Simulation summary

When SnC3 [P-4m2] (+0.8% uniaxial strain along [001]) is calculated with PW91, the theoretical direct band gap is 0.742 eV.
When hafnium germanate (HfGeO4) [R-3m] is calculated with DFT-r2SCAN, the theoretical direct band gap is 2.506 eV.
When NaLaZr2O6 [P4/mmm] is calculated with DFT-PBEsol (remark: doubtful), the electron band mass is 0.58 m₀.
When α-quartz SiO2 [P3221] is calculated with DFT (LDA), the theoretical direct band gap is 5.990 eV. As measured, SiO2 (P42/mnm) has an optical gap of 8.75 eV (single crystal, 290 K, optical absorption threshold).
When Au2ZnO4 [I4_1/amd] is calculated with DFT-PBEsol (remark: doubtful), the c lattice constant is 11.64 Å.
When Zr3Si3N8 [P-6] is calculated with DFT-PBE, the elastic stiffness constant C33 is 290.7 GPa, the elastic stiffness constant C44 is 26.50 GPa, the Voigt-Reuss-Hill Poisson ratio ν_VRH is 0.379, the longitudinal acoustic velocity (polycrystalline average) is 6.892 km s⁻¹, the shear sound speed (polycrystalline) is 3.046 km s⁻¹ and the θD^el is 426.1 K.
When ordered PtS0.5Se1.5 [P3m1] (+2.4% uniaxial strain along [11-20], other dimensions held) is calculated with DFT-r2SCAN (remark: doubtful), the electronic DOS in a window of about ±0.2 eV centered on the Fermi energy is 0.156 states/eV per atom.
We ran rev-vdW-DF2 on Ge3Cl8 [P2_1/c] and found that its harmonic mean of the directional hole effective masses is 1.488 m₀.